{"compound": "orthorhombic Al2 Ba1 Si2", "space_group": "Pnma", "method": "WC", "density of states within about 0.4 eV of the Fermi level [states/eV per atom]": 0.142}
{"compound": "S1 Se1 W1", "system": "V_W^{0} in a sheet, 36-atom cell", "method": "HSE06", "calculated widest gap near the Fermi level [eV]": 0.926, "calculated gap between filled and empty levels [eV]": 0.622}
{"compound": "AlSb", "space_group": "Cmc21", "system": "Te substituting for Sb, under +0.5% of biaxial strain in the (11-20) plane, 25% Te", "measured": "undoped AlSb (phase not stated): band gap = 1.6 eV (indirect, conduction minimum at X)", "method": "PBEsol", "calculated widest gap near the Fermi level [eV]": 0.267, "calculated gap between filled and empty levels [eV]": 0.000}
{"compound": "antifluorite magnesium stannide", "measured": "volume = 25.73 Å³/atom (diffraction)", "method": "PBE", "volume [Å³ per atom]": 26.3}
{"compound": "trigonal Au1 Cu1 Sn2(10-10)", "space_group": "P-3m1", "system": "3.7 Å film", "method": "PBEsol", "surface energy [J/m²]": 0.71}
{"compound": "orthorhombic Cl1 K1 O4(001)", "space_group": "Pnma", "system": "3.6 Å film", "method": "PBEsol", "surface energy [J/m²]": 0.11}
{"compound": "monoclinic Mo6 W1", "space_group": "C2/m", "method": "EAM (force field)", "remark": "without LO-TO splitting", "highest zone-center phonon frequency [cm⁻¹]": 281}
{"compound": "PbSnSTe", "space_group": "R3m", "system": "(11-20) surface, 4.3 Å film", "method": "WC", "ionization potential [eV]": 4.66}